Simulation summary

DFT (PBE) gives a free-standing 2D crystal of SnGeH (Br substituted for the outermost H atoms) a mean distance to the nearest neighbour of 2.503 Å, a height between the outermost atoms of 9.217 Å and a distance from a replaced site to the nearest atom of the rest of the film of 2.506 Å.
DFT-LDA gives the (001) surface of NbPS (Immm, #71) (film thickness 6.0 Å) a density of states within about 0.2 eV of the Fermi level of 0.504 states/eV per atom.
PBEsol+D3 predicts that indium phosphide has a volume of 25 Å³ per atom. When it is measured, the volume is 25.27 Å³/atom (diffraction).
DFT (PBE) gives WTi3Si3Ge (Pm, #6) a formation energy of -0.4 eV per atom.